First-principles data

PET-OMAD-S (machine-learned potential) gives CaCdCu₄O₆ in Pmm2, no. 25 ((100) biaxial strain, ε = +3%) a mean atomic volume of 12.4 Å³/atom.
SCAN predicts that zincblende HgTe (at 4 GPa) has a mean atomic volume of 31.5 Å³/atom. Experiment gives HgTe (F-43m) at ambient pressure a volume of 33.50 Å³/atom (diffraction).
GGA-PBEsol predicts that HfCuGa in Immm, no. 71 has a mean atomic volume of 15.7 Å³/atom.
r2SCAN meta-GGA predicts that Cr₂AlB₂ MAB phase has a mean atomic volume of 9.3 Å³/atom.
GGA-PBEsol gives LaCd in Cmcm, no. 63 a mean atomic volume of 28.2 Å³/atom. Measurements on LaCd (Pm-3m) find a volume of 29.66 Å³/atom (diffraction).
HSE06 hybrid DFT gives GeS in P2₁3, no. 198 a mean atomic volume of 23.1 Å³/atom. When GeS (Pnma) is measured, the volume is 20.54 Å³/atom (diffraction).
GGA-PBEsol predicts that bcc Cu has a mean atomic volume of 11.4 Å³/atom. Measurements on Cu (Fm-3m) find a volume of 11.83 Å³/atom (diffraction).
MACE-MPA-0 (machine-learned potential) gives Sc2ZrZn in P4mm a mean atomic volume of 21.6 Å³/atom.
r2SCAN meta-GGA predicts that Zn5CdSe6 in P31m has a mean atomic volume of 23.7 Å³/atom.
GFN1-xTB (tight binding) predicts that In3AlN4 in P-43m (+1% biaxial strain in the (001) plane) has a mean atomic volume of 16.1 Å³/atom.
MACE-MPA-0 (machine-learned potential) gives MnHgSe₂ in R3̄m, no. 166 a mean atomic volume of 24.6 Å³/atom.
PET-OMAD-S (machine-learned potential) predicts that Ca₃Bi₂ in P3̄m1, no. 164 has a mean atomic volume of 33.8 Å³/atom.